Computed values

When V Σ3(112) with S is calculated with DFT-PBE, the γGB is 0.028 J/m2, the energy of segregation is -0.306 eV per solute, the segregation energy E_seg of the most weakly bound solute atom is -0.306 eV and the GB expansion is 0.483 Å.
When La2AsTe (space group P4/mmm) is calculated with DFT-PBE, the cell volume per atom is 31.9 Å³/atom.
When Y2Hf4W9Re3 (space group C2/m) is calculated with DFT-PBE, the crystallographic density Dx is 15.35 g/cm^3, the formation energy with respect to competing phases is 19 meV per atom, the cohesive energy of the solid is 7.54 eV per atom and the electronic density of states at the Fermi level N(EF) is 0.49 per eV per atom.
When the (1 3 0) face of AgCuS (space group Cmcm) is calculated with RPBE (remark: relaxed again to a c axis 6% longer than its try's), the H adsorption energy (RPBE) is 0.92 eV.
We ran DFT-r2SCAN on ScZrOs2 (space group Fm-3m) and found that its magnetic moment is 0.00 μ_B/atom.
When the (0 4 1) face of Th3Rh (space group Cmcm) is calculated with DFT-r2SCAN, the E_surf is 1.20 J/m2.
Measurements on BaAl2O(BO3)2 (R32) find an optical gap of 6.19 eV. When BaAl2O(BO3)2 (space group R32) is calculated with DFT-HSE06, the calculated minimum vertical gap between the valence and conduction bands is 6.45 eV.
When alpha-Hg3S2Cl2 (space group I213) is calculated with r²SCAN+rVV10, the heat of formation is -0.56 eV per atom.